Y2Pd2SiTe in R3m
functional: PET-OMat-S (machine-learned potential)
remark: without LO-TO splitting
highest-frequency Γ mode without LO–TO splitting: 239 cm⁻¹

KScN2I2 in P4/mbm
functional: optB88-vdW
lowest zone-centre optic mode frequency (negative when imaginary): -69.59 cm⁻¹

BaNiS2 in P4/nmm
functional: PET-MAD-S 1.6 (machine-learned potential)
volume: 21.6 Å3/atom
measured: volume = 21.82 Å³/atom (diffraction)

HfTaW in Imma
functional: revPBE
remark: doubtful: it includes the strain energy of another functional's geometry
enthalpy of formation: -0.07 eV atom⁻¹

rutile (TiO2)
functional: DFT-r2SCAN
remark: doubtful: it includes the strain energy of another functional's geometry
total energy with respect to the P3121 structure: -140.5 meV per atom

Sc4InN5 in I4/mmm
functional: PET-OMat-S+D3(BJ) (machine-learned potential)
remark: without LO-TO splitting
highest-frequency Γ mode without LO–TO splitting: 634 cm⁻¹

Na6SbBi in P-6m2
functional: PBE+D3(BJ)
bulk modulus K: 21 GPa

In2BiF in P4/nmm
functional: DFT-r2SCAN
remark: doubtful: it includes the strain energy of another functional's geometry
enthalpy of formation: -0.87 eV atom⁻¹

GaAl3As3Sb in Pmm2
functional: MACE-MPA-0 (machine-learned potential)
lowest zone-centre optic mode frequency (negative when imaginary): 63.99 cm⁻¹

PbMgSeTe in R3m
functional: GW (G₀W₀@PBE)
theoretical lowest direct bandgap: 1.489 eV

B2 WMo in Pm-3m
functional: DFT-PBEsol
remark: without LO-TO splitting
highest-frequency Γ mode without LO–TO splitting: 189 cm⁻¹

bcc Ta, external pressure of 6 GPa
functional: DFT-PBE
electronic density of states near the Fermi level (within about 0.2 eV): 1.307 states/eV per atom
average Fermi velocity: 6.087 10⁵ m/s